Calculated properties

| formula | space group | case | theory | remark | result | experimental value |
|---|---|---|---|---|---|---|
| Zr₄CuNi | I422 | - | DFT-PBEsol | - | ΔHf -0.2 eV atom⁻¹ | - |
| Co4CuAl3 | P4mm | - | PET-OMat-S (machine-learned potential) | - | elastic stiffness coefficient c44 112.4 GPa; polycrystalline Poisson's ratio ν (Hill average) 0.340 | - |
| C₁₆H₄I₄Sb₄ | P1̄ | pressure: 1.5 GPa | DFT-r2SCAN | - | N(E) within ~0.4 eV of EF 0.057 states/eV per atom | - |
| L12 Ni₃Ge | - | same cell size and shape as Mn₃Ge | DFT-PBEsol | - | N(E) within ~0.2 eV of EF 0.640 states/eV per atom; average Fermi velocity 1.362 10⁵ m/s; GH 79.59 GPa; polycrystalline Young's modulus (Hill) 205.3 GPa; elastic stiffness coefficient c11 244.0 GPa; elastic stiffness coefficient c12 122.0 GPa | unstrained Ni3Ge (L12, Pm-3m): C11 263 GPa; unstrained Ni3Ge (Pm-3m): C12 143 GPa (single crystal) |
| C₂₆H₁₀F₄S₄ | P2₁/c | pressure: 1.5 GPa | HSE06+D3(BJ) | - | lowest zone-center optical phonon frequency (negative if imaginary) 24.01 cm⁻¹ | - |
| ZrCo₅ | P6/mmm | - | DFT-r2SCAN | - | net magnetization 1.2 μ_B/atom | - |
| MgMn4Ga3 | R-3m | - | DFT-r2SCAN | - | net magnetization 1.8 μ_B/atom | - |
| cubic Laves phase ErAl₂ | - | - | DFT-PBEsol | - | lattice parameter a 7.792 angstrom; crystal density 6.212 g cm⁻³; mean nearest-neighbour (NN) spacing 2.913 angstrom; shortest center-to-vertex distance in the Er coordination polyhedron 3.230 angstrom; maximum distance from Er to its first-shell neighbors 3.374 angstrom | a = 7.79 Å, density 6.203 g/cm³ (X-ray density) |
| V₁₀CuAu | C2/m | +1.5% shear, axes [010] and [100] | DFT-PBEsol | - | N(E) within ~0.4 eV of EF 1.075 states/eV per atom; E(ε) − E(0) 0.701 meV per atom; stress in shear 1.129 GPa | - |
| HfW₃C₂N₂ | R3̄m | - | DFT-PBEsol | without LO-TO splitting | highest-frequency Γ mode without LO–TO splitting 658 cm⁻¹ | - |
| B11 TiAu | - | under uniaxial strain of +1.6% in the [001] direction, other dimensions fixed | SCAN | - | N(E) within ~0.2 eV of EF 0.506 states/eV per atom; average Fermi velocity 4.194 10⁵ m/s; E(ε) − E(0) 2.966 meV per atom; uniaxial stress (+ tensile, − compressive) 4.271 GPa | - |
| C₁₆H₂₀S₂ | P1̄ | pressure: 4 GPa | HSE06+D3(BJ) | - | calculated band gap 3.1 eV | - |
| MgGeN₂ | R3̄m | under uniaxial strain of +1% in the [11̄00] direction, other dimensions fixed | DFT-r2SCAN | - | calculated direct band gap 3.435 eV | MgGeN2 (Pna21): band gap 4.28 eV (film, optical transmittance) |
| LaNi₄Ga₂Al | R3̄m | - | MS-PBEl | doubtful: it includes the strain energy of another functional's geometry | ΔHf -0.5 eV atom⁻¹ | - |
| Ni₄CuAgIn₆ | P2/m | - | DFT-r2SCAN | - | avg. NN distance at the Cu site (10 neighbors) 2.661 angstrom | - |
| MnIr3 | I4/mmm | spins up-up-down | DFT-r2SCAN | - | net magnetization 0.3 μ_B/atom | - |